Simulation summary

| Crystal | Space group | Case | Theory | Remark | Result | experiment |
|---|---|---|---|---|---|---|
| ordered CdMnSe0.5Te1.5 | P3m1 | - | PET-OMat-S (machine-learned potential) | not the ground state | shear modulus (Hill average) 12.84 GPa; Young's modulus (Hill average) 34.60 GPa; elastic constant C11 56.85 GPa; elastic constant C12 33.03 GPa; elastic constant C13 23.53 GPa; elastic constant C33 65.74 GPa | - |
| Li2LaBiTe4 | P2/m | - | GGA-PBEsol | - | shear modulus (Hill average) 17.93 GPa; Young's modulus (Hill average) 45.61 GPa; Poisson's ratio (Hill average) 0.272; longitudinal speed of sound in a polycrystal 3.048 km/s; transverse speed of sound in a polycrystal 1.706 km/s | - |
| V3Ru | Pm-3n | - | PET-OMAD-S (machine-learned potential) | - | shear modulus (Hill average) 89.43 GPa; Young's modulus (Hill average) 236.7 GPa; elastic constant C11 366.4 GPa; elastic constant C12 152.1 GPa; elastic constant C44 79.24 GPa; Poisson's ratio (Hill average) 0.324 | - |
| LaLu2Y3Bi6 | C2/m | - | MACE-MPA-0 (machine-learned potential) | - | shear modulus (Hill average) 29.29 GPa; Young's modulus (Hill average) 73.90 GPa; highest zone-centre vibration of the computed cell 147.7 cm⁻¹; energy of mixing from LaYBi2 and LuYBi2 in the R-3m structure 7.488 meV/atom; Poisson's ratio (Hill average) 0.261; longitudinal speed of sound in a polycrystal 3.234 km/s | - |
| Ti3WZn2 | P4/mmm | - | PET-MAD-S 1.6 (machine-learned potential) | - | shear modulus (Hill average) 45.28 GPa; Young's modulus (Hill average) 121.5 GPa; elastic constant C11 170.8 GPa; elastic constant C12 124.5 GPa; elastic constant C13 103.0 GPa; elastic constant C33 154.3 GPa | - |
| BeZn2S3 | R3m | - | PET-OMat-S+D3(BJ) (machine-learned potential) | - | shear modulus (Hill average) 39.08 GPa; Young's modulus (Hill average) 101.0 GPa; elastic constant C11 132.7 GPa; elastic constant C12 57.73 GPa; elastic constant C13 44.84 GPa; elastic constant C33 171.5 GPa | - |
| scandium sesquitelluride | R-3c | - | GGA-PBEsol | - | shear modulus (Hill average) 24.55 GPa; Young's modulus (Hill average) 63.58 GPa; elastic constant C11 76.31 GPa; elastic constant C12 32.91 GPa; elastic constant C13 40.92 GPa | - |
| ordered Cd0.6Zn0.2Hg0.2Se0.8Te0.2 | Cm | - | Stillinger-Weber (force field) | - | shear modulus (Hill average) 26.79 GPa; Young's modulus (Hill average) 68.99 GPa; highest zone-centre vibration of the computed cell 297.0 cm⁻¹; energy of mixing from Cd3Hg2Se4Te and Cd3Zn2Se4Te in the Cm structure 1.542 meV/atom; Poisson's ratio (Hill average) 0.288; longitudinal speed of sound in a polycrystal 3.800 km/s | - |
| CsMgBeCl5 | P1 | - | PET-OMat-S (machine-learned potential) | - | shear modulus (Hill average) 4.91 GPa; Young's modulus (Hill average) 12.05 GPa; highest zone-centre vibration of the computed cell 620.5 cm⁻¹; energy of mixing from CsBe2Cl5 and CsMg2Cl5 in the C2 structure -4.383 meV/atom; Poisson's ratio (Hill average) 0.228; longitudinal speed of sound in a polycrystal 2.474 km/s | - |
| ordered In0.125Ga0.625Al0.25As | R3m | - | GGA-PBEsol | - | shear modulus (Hill average) 39.19 GPa; Young's modulus (Hill average) 98.51 GPa; elastic constant C11 126.2 GPa; elastic constant C12 40.99 GPa; elastic constant C13 34.09 GPa; elastic constant C33 137.3 GPa | - |
| Cd2ZnO3 | Cc | - | GGA-PBEsol | - | shear modulus (Hill average) 21.96 GPa; Young's modulus (Hill average) 61.98 GPa; Poisson's ratio (Hill average) 0.411; longitudinal speed of sound in a polycrystal 4.750 km/s; transverse speed of sound in a polycrystal 1.843 km/s; elastic Debye temperature 255.2 K | - |
| ordered Cs0.5Rb0.5NaS | P4mm | - | SOGGA11 | - | shear modulus (Hill average) 4.90 GPa; Young's modulus (Hill average) 12.59 GPa; elastic constant C11 28.66 GPa; elastic constant C12 0.18 GPa; elastic constant C13 7.31 GPa | - |
| ordered Mg0.5Cd1.5SnO4 | R-3m | - | PET-OMat-S+D3(BJ) (machine-learned potential) | - | shear modulus (Hill average) 39.64 GPa; Young's modulus (Hill average) 108.1 GPa; elastic constant C11 182.7 GPa; elastic constant C12 105.4 GPa; elastic constant C13 100.5 GPa; elastic constant C33 208.1 GPa | - |
| La3GeTe2 | P-3m1 | - | PET-OMAD-S (machine-learned potential) | - | shear modulus (Hill average) 22.65 GPa; Young's modulus (Hill average) 59.57 GPa; elastic constant C11 84.15 GPa; elastic constant C12 34.77 GPa; elastic constant C13 43.82 GPa; elastic constant C33 70.76 GPa | - |
| HfNbW2C4 | Cmmm | - | PET-MAD-S 1.6 (machine-learned potential) | - | shear modulus (Hill average) 148.2 GPa; Young's modulus (Hill average) 379.4 GPa; Poisson's ratio (Hill average) 0.280; longitudinal speed of sound in a polycrystal 6.105 km/s; transverse speed of sound in a polycrystal 3.374 km/s; elastic Debye temperature 503.9 K | - |
| CuSn2As3 | Cc | - | GGA-PBEsol | - | shear modulus (Hill average) 26.98 GPa; Young's modulus (Hill average) 70.81 GPa; Poisson's ratio (Hill average) 0.312; longitudinal speed of sound in a polycrystal 4.141 km/s; transverse speed of sound in a polycrystal 2.165 km/s; elastic Debye temperature 245.7 K | - |
| BeOsSn | I4mm | - | PET-OMat-S (machine-learned potential) | - | shear modulus (Hill average) 92.42 GPa; Young's modulus (Hill average) 228.0 GPa; elastic constant C11 303.2 GPa; elastic constant C12 99.04 GPa; elastic constant C13 61.07 GPa; elastic constant C33 247.9 GPa | - |
| PtTeO4 | I-4 | - | PET-MAD-S 1.6 (machine-learned potential) | - | shear modulus (Hill average) 20.34 GPa; Young's modulus (Hill average) 50.99 GPa; elastic constant C11 138.1 GPa; elastic constant C12 -14.83 GPa; elastic constant C13 31.64 GPa; elastic constant C33 25.92 GPa | - |
| ZnY2 | P4/mmm | - | PET-MAD-S 1.6 (machine-learned potential) | - | shear modulus (Hill average) 28.92 GPa; Young's modulus (Hill average) 72.73 GPa; elastic constant C11 84.04 GPa; elastic constant C12 32.13 GPa; elastic constant C13 34.88 GPa; elastic constant C33 78.31 GPa | - |
| Ge3HfO8 | P2/m | - | PET-OMAD-S (machine-learned potential) | - | shear modulus (Hill average) 119.2 GPa; Young's modulus (Hill average) 303.9 GPa; Poisson's ratio (Hill average) 0.274; longitudinal speed of sound in a polycrystal 7.320 km/s; transverse speed of sound in a polycrystal 4.083 km/s; elastic Debye temperature 625.2 K | - |
| GdIr3Pt2 | P6/mmm | - | MACE-MPA-0 (machine-learned potential) | - | shear modulus (Hill average) 84.74 GPa; Young's modulus (Hill average) 224.6 GPa; elastic constant C11 306.4 GPa; elastic constant C12 158.9 GPa; elastic constant C13 148.1 GPa; elastic constant C33 417.8 GPa | - |
| ordered YIn0.5Al0.5N2 | P3m1 | - | GGA-PBEsol | - | shear modulus (Hill average) 38.35 GPa; Young's modulus (Hill average) 104.7 GPa; elastic constant C11 188.8 GPa; elastic constant C12 106.4 GPa; elastic constant C13 105.9 GPa | - |
| tellurium | P3121 | pressurized to 1 GPa | GGA-PBEsol | - | shear modulus (Hill average) 26.64 GPa; Young's modulus (Hill average) 66.51 GPa; elastic constant C11 64.71 GPa; elastic constant C12 16.80 GPa; elastic constant C13 40.64 GPa; elastic constant C33 99.47 GPa | Te (P3121) at ambient pressure: Young's modulus 41.2 GPa (291 K), C11 32.7 GPa (single crystal, 295 K, sound velocity), C12 8.45 GPa (single crystal); Te (P3221) at ambient pressure: C13 26 GPa; Te (trigonal, P3121) at ambient pressure: shear modulus 16 GPa, C33 72.2 GPa (adiabatic) |
| ordered Nb2In0.5Ga0.5C | P-6m2 | - | MACE-MPA-0 (machine-learned potential) | - | shear modulus (Hill average) 80.11 GPa; Young's modulus (Hill average) 206.2 GPa; elastic constant C11 265.0 GPa; elastic constant C12 106.8 GPa; elastic constant C13 114.1 GPa; elastic constant C33 254.3 GPa | - |